Simulation summary

r2SCAN+rVV10 gives KLi2Bi (space group Pmmn) a formation energy per atom of -0.60 eV/atom.
r2SCAN+rVV10 gives BaRhPtBi2 (space group P21/m) a formation energy per atom of -0.61 eV/atom.
r2SCAN+U predicts that CuCo2Fe3(PO4)6 (space group R3) has a formation energy per atom of -1.97 eV/atom.
Measurements on CsI3 (Pnma) find a formation enthalpy of -361.9 kJ/mol, or -0.9377 eV/atom (298.15 K, National Bureau of Standards evaluation of measurements). r2SCAN+rVV10 gives CsI3 (cesium triiodide) (space group Pnma) a formation energy per atom of -0.95 eV/atom.